Computed values

hexagonal Ga3PdAgRhY3 [P-6], -1.5% uniaxial deformation along [11-20] | CHGNet 0.3.0 (machine-learned potential) | energy relative to the unstrained cell: 0.229 meV/atom | uniaxial stress, positive in tension: -0.212 GPa
hexagonal GaZnCd4N2 [P-6m2] | PBEsol (remark: without LO-TO splitting) | top optical phonon: 341 cm-1
Zr2OsCo [R-3m] | r2SCAN (remark: not the ground state) | density: 10.43 g/cm³ | mean distance to the nearest neighbour: 2.810 Å | lattice constant a: 4.597 Å | lattice constant c: 11.26 Å | mean distance from the Os site to its 8 nearest neighbours: 2.815 Å
tetragonal MnAg2Sr2O2Se2 [I4/mmm] | r2SCAN | volume: 18.7 Å³/atom
tetragonal ordered Ta0.2Nb0.8Mo [P4/mmm] | PET-OMat-S (machine-learned potential) | volume: 16.9 Å³/atom
Mn2Fe3Pt2Ni [Pmm2], at 6 GPa | SevenNet-0 (machine-learned potential) (remark: not the ground state; doubtful: it relaxed to a cell whose proportions differ from the given one's by over 8%) | volume: 12.1 Å³/atom
cubic PbPdHf [F-43m] | HSE06 | calculated smallest direct gap: 1.658 eV | shear modulus (Hill average): 56.48 GPa | Young's modulus (Hill average): 147.2 GPa | elastic constant C11: 184.3 GPa | elastic constant C12: 94.98 GPa | elastic constant C44: 66.07 GPa
trigonal Pt3TiS4Se4 [P3m1], under 1 GPa pressure | BEEF-vdW | volume: 21.2 Å³/atom
tetragonal Al3Co2Fe [I4/mmm] | LDA | volume: 11.0 Å³/atom
orthorhombic In2IrCa [Cmcm] | PBEsol | energy of formation: -0.45 eV/atom
tetragonal Tl2PdF5 [P4/mmm] | PBEsol | density of states within about 0.2 eV of the Fermi level: 0.067 states/eV per atom
monoclinic CH6N4O4 [P2_1/c], under 2 GPa pressure | DD-r2SCANH (remark: doubtful: the step to a band edge, which was taken from another method's bands, may not hold here) | calculated smallest direct gap: 5.145 eV
tetragonal HfMgN2 [I4_1/amd] | AM05 (remark: doubtful: it includes the strain energy of another functional's geometry) | energy of formation: -1.52 eV/atom
tetragonal MnIr [P4/mmm], under +2.4% shear between [110] and [001] | PBEsol | net moment: 0.00 μB/atom
W2Mo3Ni [Cm] | HSE06 | calculated band gap: 0.00 eV
monoclinic SbSe2 [C2/m], +2% equibiaxial strain in (001), other strain components zero | r2SCAN+D3(BJ) (remark: doubtful) | mean electron mass: 0.24 m_e
rhombohedral ordered Ba0.5Sr0.5SnF6 [R-3m] | PBEsol | energy of formation: -3.07 eV/atom
tetragonal Au2FeMn5N2 [I4/mmm] | HSE06 | largest spin moment on one atom: 3.889 μB
orthorhombic Ni2La3Ge2 [Immm] | optPBE-vdW | energy of formation: -0.68 eV/atom
A15 Ta3Au [Pm-3n], -1% biaxial strain in the (111) plane | PET-OMat-S (machine-learned potential) | volume: 17.9 Å³/atom; vs expt.: unstrained Ta3Au (Pm-3n): volume 17.78 Å³/atom (diffraction)
orthorhombic AlZr3Se [Cmcm] | HSEsol | density of states within about 0.2 eV of the Fermi level: 0.430 states/eV per atom
trigonal MoHfS2Te2 [P3m1] | SevenNet-0 (machine-learned potential) (remark: doubtful: it includes the strain energy of another functional's geometry) | energy of formation: -0.82 eV/atom
monoclinic Au6PdHf [C2/m], C2/m configuration, 83% heteroatomic pairs | MACE-MPA-0 (machine-learned potential) | volume: 17.8 Å³/atom
Al4PAsSb2 [Cm], +1.5% uniaxial strain along [001] | GW (G0W0@r2SCAN) | calculated band gap: 1.59 eV
NiAs-type BaO [P63/mmc], at 8 GPa | LDA | volume: 17.8 Å³/atom
Cr6CoAl [P4/mmm] | PBEsol (remark: doubtful) | density of states within about 0.2 eV of the Fermi level: 0.873 states/eV per atom | spin polarisation near the Fermi level: 14.44 % | largest spin moment on one atom: 1.108 μB | magnetocrystalline anisotropy (positive for an easy axis): 0.007 meV/atom | magnetocrystalline anisotropy per volume (positive for an easy axis): 0.096 MJ/m³ | orbital moment of the most magnetic element: 0.001 μB
ZnCu2Al2Te6 [P1] | HSE06 | calculated band gap: 0.00 eV
monoclinic Ga4AuAg2 [C2/m] | optB88-vdW | density of states within about 0.2 eV of the Fermi level: 0.319 states/eV per atom
cubic TeF6 (tellurium hexafluoride) [Im-3m], under 6 GPa pressure | r2SCAN+D3(BJ) (remark: doubtful) | hole mass (harmonic mean over directions): 4.453 m_e
Ti3NbCN3 [Amm2] | r2SCAN | calculated band gap: 0.00 eV
monoclinic Sn2TaS6 [C2/m] | HSE06+D3(BJ) | energy of formation: -0.77 eV/atom
monoclinic tungsten trioxide [P2_1/c], +1.5% equibiaxial strain in (010), other strain components zero | DD-RSH-CAM+SOC | calculated band gap: 3.20 eV; vs expt.: WO3 (P21/c): band gap 2.6 eV (n-type)